| Compound | Symmetry | Case | Method | Remark | Result | experimental value |
|---|---|---|---|---|---|---|
| CaGa4O7 | C2/c, monoclinic | - | DFT-r2SCAN | - | bulk modulus B 114 GPa | - |
| Ba2LaCu3O7 | Pmmm | - | r2SCAN+rVV10 | - | bulk modulus B 131 GPa | - |
| C15 LaRu2 | Fd-3m | (111) surface | RPBE | - | ΔE_H (RPBE) -0.61 eV; ΔE_N (RPBE) -1.02 eV; difference in energy of adsorption (H minus N) at the GGA-RPBE level 0.416 eV | - |
| Mg2Ni3P | R-3m, rhombohedral | - | DFT-r2SCAN | - | net spin moment 0.00 μ_B/atom | - |
| (10-12)-oriented Lu2In surface | P6_3/mmc, hexagonal | - | DFT-r2SCAN | - | vacuum work function 3.63 eV | - |
| LaMg5Pd2 | Immm, orthorhombic | - | MS2 | - | cell volume per atom 21.8 A^3/atom | - |
| FeSi4P4 | P1, triclinic | - | r2SCAN+rVV10 | - | mass per unit volume 3.41 g cm⁻³; ΔE vs. competing phases -38 meV atom⁻¹; atomisation energy per atom 4.54 eV/atom | - |
| SnGeO4 | I41md | - | DFT-HSE06 | - | calculated energy band gap 3.01 eV | - |
| Ga7Te10 | R32, rhombohedral | - | DFT-HSE06 | - | calculated minimum direct band gap 1.64 eV; calculated band-gap energy (incl. SOC) 1.49 eV | - |
| NdTm3S6 | P21/m | - | DFT-r2SCAN | - | shear modulus G 47 GPa; Young's modulus (Y) 120 GPa | - |
| AgSc16W15N48 | P1, triclinic | - | DFT-r2SCAN | - | ΔHf -0.99 eV/atom | - |
| BaPd2Ga | Pmmn | (100) surface | DFT-r2SCAN | - | Ead of H using r²SCAN -0.66 eV; *CO adsorption energy ΔE from r2SCAN -1.53 eV; E_ads(H) − E_ads(CO) (r²SCAN) 0.87 eV | - |
| Ca7TiIr16O48 | C2/m, monoclinic | - | DFT-r2SCAN | the magnetic order is undecided | net spin moment 0.00 μ_B/atom | - |
| Ba4PtTi3O12 | R-3m, rhombohedral | - | DFT-PBEsol | - | shear modulus G 57 GPa; Young's modulus (Y) 150 GPa | - |
| Ti3GeO8 | P2/m | - | HSEsol | - | calculated energy band gap 3.25 eV | - |
| (012)-oriented C8O4Se2 surface | Pnnm, orthorhombic | - | r2SCAN+rVV10 | - | surface energy σ 0.24 J m-2 | - |
| Ca5Sn2As6 | Pbam, orthorhombic | - | DFT-HSE06 | - | calculated energy band gap 0.82 eV | - |
| Co4Pt5 | I4/mmm | - | DFT-r2SCAN | - | largest site-resolved magnetic moment 2.16 Bohr magnetons; μ0M 0.90 T; abs(P(EF)) 39 %; magnetic energy difference ΔE = E_other − EFM (lowest-energy other order) 22 meV per magnetic atom | - |
| ThCu4Zn2 | I4/mmm, tetragonal | - | derived from r2SCAN, and from the RPA on the lowest face (on RPBE's orbitals, with r2SCAN's relaxation) | - | Gb/γs with b the interatomic spacing and γs from the RPA 7.8 | - |
| (10-10)-oriented Hf3Co2Zn3 surface | P-62m, hexagonal | - | DFT-r2SCAN | - | surface energy σ 1.76 J m-2 | - |
| ordered LaTe0.25S0.75 | R-3m, rhombohedral | - | DFT (LDA) | - | calculated energy band gap 0.00 eV | - |
| (110)-oriented B2 HfRu surface | Pm-3m, cubic | - | the study of adsorption in HSE06+D4 (starting from r2SCAN's structures) | - | adsorption energy E_ads of CO calculated using HSE06 with the D4 dispersion correction -2.589 eV | - |
| L10 iron platinum | - | transition: Curie | r2SCAN disordered spins | - | mean-field TC from the disordered local moment (DLM) state 1289 K | - |
| Y4CO3 | P2/c, monoclinic | - | r2SCAN, for its lowest face | - | E_surf 1.13 J m-2; work function 2.72 eV | - |
| (010)-oriented Ag24NbSb7S32 surface | Cm, monoclinic | - | DFT-r2SCAN | perhaps lowered by a distortion | surface energy σ 0.39 J m-2 | - |
| (130)-oriented Ti5TaC3 surface | C2/m, monoclinic | - | DFT-r2SCAN | - | surface energy σ 2.57 J m-2 | - |
| GdFeO3-type SRO | - | - | DFT-r2SCAN | - | shear modulus G 78 GPa; Young's modulus (Y) 205 GPa | shear modulus = 60.1 GPa (sound velocities), Young's modulus = 161 GPa (sound velocities) |
| Ho3FeB7 | Cmcm | - | DFT-r2SCAN | - | shear modulus G 157 GPa; Young's modulus (Y) 363 GPa | - |
| Ag16BiAl7B8O32 | I-4, tetragonal | - | DFT-HSE06 | - | calculated band-gap energy (incl. SOC) 1.50 eV; mass per unit volume 6.30 g cm⁻³; ΔE vs. competing phases 97 meV atom⁻¹ | - |
| Hf4ON | P21/c | neutral N vacancy | DFT-r2SCAN | - | total magnetic moment change ΔM upon vacancy formation 0.00 Bohr magnetons | - |
| Y5Te4Se | I4/m | (001) surface | DFT-r2SCAN | on (001), next to Y | ΔE‡_diss from CH4(g) (r²SCAN) 1.234 eV; energy barrier for CH4 dissociation from the molecularly adsorbed state (r²SCAN) 1.39 eV; r2SCAN TS energy for CH4 dissociation relative to the gas-phase molecule and clean surface 1.23 eV | - |
| (10-11)-oriented ScPd5 surface | P6/mmm, hexagonal | - | DFT-r2SCAN | - | vacuum work function 4.35 eV | - |